Simulation summary

Crystal, Space group, System, Method, Remark, Result, measured
monoclinic Sn₄S₂SeTe, Pm, -, rev-vdW-DF2, -, volume 27.8 Å³/atom, -
Heusler MnFe₂Al, Fm-3m, lattice parameters set to MnFe₂Si values, DFT-PBEsol, -, magnetic moment 0.50 μB/atom, "unstrained MnFe2Al (L2_1, Fm-3m): saturation moment per atom 0.395 μB"
α-Ti, P63/mmc, -, DFT-PBE, -, lowest optical phonon at the zone centre (negative if imaginary) 132.9 cm⁻¹, -
trigonal Cd₂SSe, P3m1, -, PBEsol+U, -, volume 26.5 Å³/atom, -
monoclinic K₄LiGaF₈, C2/m, -, PET-MAD-S 1.6 (machine-learned potential), -, formation energy -3.06 eV/atom, -
rhombohedral BaTiO₃, -, -1% equibiaxial strain in (0001), rigid-ion Morse (force field), doubtful, volume 12.6 Å³/atom, unstrained BaTiO3 (R3m): volume 12.83 Å³/atom (diffraction)
rhombohedral Fe₂CoMn, R3m, "-1.5% (0001) biaxial strain, out-of-plane dimension fixed", DFT-PBEsol, doubtful, magnetic moment 0.85 μB/atom, -
tetragonal HgBr, I4/mmm, -, DFT (LDA), -, volume 27.6 Å³/atom, volume 30.00 Å³/atom (diffraction)
rhombohedral Cd₂SeTe, R3m, -, PET-OMat-S (machine-learned potential), -, elastic constant C44 11.85 GPa, -
TaSnS₂Se₂, -, "2D form, ε_biax = +1.6% in plane", MS2, -, density of states within about 0.2 eV of the Fermi level 0.392 states/eV per atom, -
hexagonal SiGe, P6₃/mmc, -, DFT (r2SCAN), doubtful: it includes the strain energy of another functional's geometry, formation energy 0.47 eV/atom, -
B2 TiRu, -, -, DFT-PBEsol, -, volume 14.1 Å³/atom, volume 14.47 Å³/atom (diffraction)
FeSi-type CoSi, -, -2% strain applied along the [001] axis, GFN1-xTB (tight binding), -, "energy relative to the unstrained cell 3.683 meV/atom; uniaxial stress, positive in tension -5.246 GPa", -
tetragonal Sr₂RuSnO₆, I4/m, -, SevenNet-0 (machine-learned potential), without LO-TO splitting, highest zone-center phonon 707 cm-1, -
24R-SiC, R3m, -, Tersoff (force field), -, volume 10.4 Å³/atom, "volume 10.37 Å³/atom (24-layer polytype, diffraction)"
monoclinic FeCo₅, P2/m, shear strain of +1.2% between the [010] and [001] directions, DFT-PBEsol, -, magnetic moment 1.74 μB/atom, -
cubic Nb₆SiAs, Pm-3, -, MACE-MPA-0 (machine-learned potential), -, bulk modulus 188 GPa, -
trigonal Sn₂SeCTe₅, P3m1, -, rev-vdW-DF2, -, volume 27.8 Å³/atom, -
MgZnCl₄, -, 2D form, MS2, -, ionization potential 8.09 eV, -
trigonal PtSSe, P-3m1, "P-3m1-ordered, unlike-pair fraction 25%", MACE-MPA-0 (machine-learned potential), doubtful: it includes the strain energy of another functional's geometry, energy relative to the P3m1 order with 25% unlike pairs -4.897 meV/atom, -
tetragonal Sr₂HfZrO₆, P4/mbm, -2.4% equibiaxial strain in (001), PET-OMAD-S (machine-learned potential), -, "energy relative to the unstrained cell 14.79 meV/atom; mean in-plane stress, positive in tension -7.527 GPa", -
rhombohedral Zr₂Nb₃C₂N₃, R3m, under 6 GPa pressure, r2SCAN+rVV10, -, density of states within about 0.2 eV of the Fermi level 0.320 states/eV per atom, -
tetragonal Li₂BiCl₅, I4/m, -, SevenNet-l3i5+D3(BJ) (machine-learned potential), -, bulk modulus 22 GPa, -
HfTiS₂Se₂, -, "2D form, uniaxially strained by +0.5% along a shortest lattice vector", PW91, -, ionization potential 5.65 eV, -
tetragonal CdZnSeTe, I-4m2, -, DFT-PBE, -, volume 29.6 Å³/atom, -
rhombohedral Li₂BiNbO₆, R-3, +0.5% equibiaxial strain in (0001), DFT-PBE, -, strain normal to the (0001) plane -0.444 %, -
orthorhombic InAsO₄, Cmcm, -, DFT (LDA), -, formation energy -1.68 eV/atom, InAsO4 (phase not stated): formation enthalpy -233.8 kcal/mol (298 K)
hexagonal MoWN₂, P-6m2, "P-6m2-ordered, unlike-pair fraction 8%", LAK, -, density of states within about 0.4 eV of the Fermi level 0.551 states/eV per atom, -
rhombohedral HfGe₄SiN₈, R3m, +0.8% equibiaxial strain in (10-10), HSE06@PBE, -, calculated band gap 3.01 eV, -
trigonal KLiNb₂Se₄, P-3m1, +2% strain applied along the [11-20] axis, DFT (LDA), -, calculated band gap 0.56 eV, -
rhombohedral ZnGeN₂, R3m, -, RPBE, -, volume 12.4 Å³/atom, ZnGeN2 (Pna21): volume 11.40 Å³/atom (diffraction)
cubic AgCu₂Sn, Fm-3m, +3% equibiaxial strain in (111), LDA (VWN), -, calculated band gap 0.00 eV, -